Calculated properties

Crystal & Symmetry & Case & Theory & Result & experiment \\
\hline
trigonal O2 Sc2 Te1 & P$\bar{3}$m1 & - & PBEsol & DOS within ~0.2 eV of E$_{F}$ 0.130 states/eV per atom; isotropic shear modulus μ (Hill approximation) 62.64 GPa; Young's modulus (Voigt–Reuss–Hill average) 160.1 GPa; elastic modulus C$_{11}$ 191.6 GPa; elastic modulus C$_{12}$ 84.50 GPa; elastic modulus C$_{13}$ 80.84 GPa & - \\
beta1-Cu$_{3}$Al & Fm$\bar{3}$m & uniaxially strained by +1.5% along [111], zero transverse strain & PBEsol & DOS within ~0.2 eV of E$_{F}$ 0.268 states/eV per atom; Fermi velocity averaged over the Fermi surface 11.68 10⁵ m/s; strain energy per atom 2.455 meV atom⁻¹; uniaxial tensile stress (negative in compression) 4.332 GPa & - \\
β-molybdenum monoboride & Cmcm & biaxial ε$_{∥}$ = +0.8%, (001) plane & rev-vdW-DF2 & DOS within ~0.2 eV of E$_{F}$ 0.475 states/eV per atom; Fermi velocity averaged over the Fermi surface 5.666 10⁵ m/s; strain energy per atom 2.312 meV atom⁻¹; average of the two in-plane principal stresses (tension taken as positive) 4.596 GPa & - \\
HfTaNb & I4mm & - & AM05 & DOS within ~0.2 eV of E$_{F}$ 1.406 states/eV per atom; Fermi velocity averaged over the Fermi surface 3.614 10⁵ m/s & - \\
rock-salt thorium mononitride & - & - & HSE06 & DOS within ~0.2 eV of E$_{F}$ 0.384 states/eV per atom; Fermi velocity averaged over the Fermi surface 9.245 10⁵ m/s & - \\
cubic Al1 Co2 Fe1 & Fm$\bar{3}$m & - & r2SCAN+rVV10 & DOS within ~0.2 eV of E$_{F}$ 0.273 states/eV per atom; Fermi velocity averaged over the Fermi surface 6.161 10⁵ m/s; spin polarization around the Fermi energy 37.26 %; maximum local spin moment 2.941 μ_B & CoFe0.5Al0.5 (Pm-3m): ordered moment = 2.68 μB (film, 10 nm, for Fe, 300 K, XMCD sum rules) \\
tetragonal N3 Ti2 Zr1 & I4/mmm & - & SOGGA & DOS within ~0.2 eV of E$_{F}$ 0.370 states/eV per atom & - \\
orthorhombic Hf2 Sn1 Zn2 & Cmmm & - & HSE06 & DOS within ~0.2 eV of E$_{F}$ 0.412 states/eV per atom & - \\